DFT results

When Mg2O4Si (Fd-3m) is measured, the volume is 9.36 Å³/atom (diffraction). spinel Mg2O4Si was studied in r2SCAN, where its volume equals 9.3 Å³/atom.